First-principles data

| formula | space group | theory | remark | enthalpy of formation [eV atom⁻¹] | experiment |
|---|---|---|---|---|---|
| hexagonal Cu₂Pt₃Ba | P6/mmm | MACE-MPA-0 (machine-learned potential) | - | -0.48 | - |
| tetragonal PbSn₃La₄O₄ | I4mm | BEEF-vdW | - | -2.22 | - |
| tetragonal In₅Au | P4/mmm | HSE06 | - | -0.05 | - |
| rhombohedral GaNb₂P | R-3m | r²SCAN+SOC | - | -0.50 | - |
| monoclinic ordered In₀.₅Ga₀.₅As | Cm | MACE-MPA-0 (machine-learned potential) | - | -0.28 | - |
| trigonal NbHf₃CN₃ | P3m1 | TPSS | doubtful: it includes the strain energy of another functional's geometry | -1.41 | - |
| ScAuOSe | Cmme | r2SCAN | - | -1.91 | - |
| tetragonal AlCuNi₂ | P4/mmm | LDA | doubtful: it includes the strain energy of another functional's geometry | -0.44 | AlCuNi2 (alloy, Pm-3m): formation enthalpy = -155.6 kJ/mol (high-temperature direct reaction calorimetry) |
| GaB4P4Sb | I-4 | LDA | doubtful: it includes the strain energy of another functional's geometry | -0.19 | - |
| cubic Hf₄C | Pm-3m | MACE-MPA-0 (machine-learned potential) | - | -0.30 | - |
| rhombohedral SnRb₂TeO₆ | R3 | r2SCAN | - | -1.64 | - |
| monoclinic MoTiSi₂ | C2/m | MS-B86bl | - | -0.28 | - |
| tetragonal AlAu₅In | P4/mmm | r2SCAN | - | -0.22 | - |
| monoclinic Nb₂InLuO₈ | Cm | SevenNet-l3i5 (machine-learned potential) | - | -2.61 | - |
| rhombohedral RbClF₆ | R-3m | TM | - | -1.26 | - |
| Ga2AlPSb2 | I-4m2 | OFR2 | - | 0.09 | - |
| orthorhombic ordered Ba₀.₅Sr₀.₅LaPt₄ | Immm | HSE06 | - | -0.97 | - |
| tetragonal magnesium molybdate (MgMoO₄) | I4₁/a | PBEsol | - | -2.28 | MgMoO4 (C2/m): formation enthalpy = -1400.8 kJ/mol (298 K) |
| BaCa5Si2O2 | Imm2 | PBEsol+D3(BJ) | doubtful: it includes the strain energy of another functional's geometry | -1.61 | - |
| trigonal RhLiRbCsBr₆ | P3m1 | HSE06 | - | -1.45 | - |
| orthorhombic PtSnSe₄ | Imma | MS0 | doubtful: it includes the strain energy of another functional's geometry | -0.39 | - |
| Ga5Al3Sb8 | Amm2 | HSE06 | - | -0.26 | - |
| orthorhombic Mo₃Co | Immm | LDA | doubtful: it includes the strain energy of another functional's geometry | 0.21 | - |
| rhombohedral SnB₂TiO₆ | R-3 | SOGGA | - | -2.36 | - |
| orthorhombic Ba₂Sr₂AsBiO | Imm2 | SevenNet-l3i5 (machine-learned potential) | - | -1.52 | - |
| tetragonal InAl₂Rh | I-4m2 | MACE-MPA-0 (machine-learned potential) | - | -0.26 | - |
| monoclinic SnPbSSe | P2/m | optB88-vdW | - | -0.60 | - |
| hexagonal niobium monotelluride (NbTe) | P6₃/mmc | PET-MAD-S 1.6 (machine-learned potential) | - | -0.21 | - |
| tetragonal CoRuZrSc | P4mm | r2SCAN | - | -0.49 | - |
| orthorhombic RuTi₂ | Cmcm | HSE06 | doubtful: it includes the strain energy of another functional's geometry | -0.67 | - |
| BaZnAsH | P4/nmm | HSE06 | - | -0.76 | - |
| monoclinic CdMg₂I₆ | C2/m | LDA | - | -1.24 | - |